Calculated properties

| compound | symmetry | case | method | volume [Å³ per atom] | experiment |
|---|---|---|---|---|---|
| Ta4CuGa | I422, No. 97 | - | PET-OMat-S (machine-learned potential) | 16.6 | - |
| Ba4As | Pm-3m, No. 221 | - | WC | 50.6 | - |
| HfNb2Ru3 | P4/mmm, No. 123 | - | DFT (PBEsol) | 15.8 | - |
| CsH2N | P21/m, No. 11 | - | PET-MAD-S 1.6 (machine-learned potential) | 17.6 | - |
| Zr4PdZn | P4/mmm, No. 123 | - | r2SCAN+D3(BJ) | 19.8 | - |
| Hg5ZnS5Te | Cm, No. 8 | - | hybrid DFT (HSE06) | 29.8 | - |
| ordered AlP0.5As0.5 | P-4m2, No. 115 | - | PBEsol+D3 | 21.4 | - |
| LiNbRhIn | F-43m, No. 216 | - | hybrid DFT (HSE06) | 15.5 | - |
| Sn2ZrSe5Te | Cm, No. 8 | - | vdW-DF-cx | 27.0 | - |
| Cu2SiS2Te | Imm2, No. 44 | at 16 GPa | DFT-LDA | 16.7 | - |
| Fe5Pb | P-3m1, No. 164 | - | DFT (PBEsol) | 13.0 | - |
| LaY3Ni4 | Cm | - | DFT (PBEsol) | 19.8 | - |
| AgAuAl2S4 | I-4, No. 82 | - | B1WC | 20.4 | - |
| ZnZr3 | P63/mmc, No. 194 | - | DFT (r2SCAN) | 20.6 | - |
| ordered Ga0.25Al0.75N | P-4m2, No. 115 | - | DFT (PBEsol) | 10.7 | - |
| Si4CGe3 | P-4m2, No. 115 | - | PET-OMat-S (machine-learned potential) | 18.5 | - |
| ordered Sn0.5Si0.5O2 | I-4, No. 82 | -2.4% uniaxial strain along [100] | DFT (r2SCAN) | 17.5 | - |
| CaSnSe2 | P4/mmm | - | DFT (PBEsol) | 25.9 | - |
| ordered Mg0.5Hg0.5Se0.25S0.75 | Pm, No. 6 | - | DFT (r2SCAN) | 25.1 | - |
| Ni3Cu2Pt | C2/m, No. 12 | - | DFT (r2SCAN) | 11.7 | - |
| η-AuSn4 | Ccce | +1.6% biaxial strain in the (010) plane | DFT (PBEsol) | 25.2 | unstrained AuSn4 (Aea2): volume = 24.84 Å³/atom (diffraction) |
| InGaZnO4 | R3m | - | PET-OMAD-S+D3(BJ) (machine-learned potential) | 11.5 | - |
| TiMo3Si2C6 | P3m1, No. 156 | - | DFT (r2SCAN) | 12.0 | - |
| NiSiP2 | C2, No. 5 | - | DFT (r2SCAN) | 16.7 | - |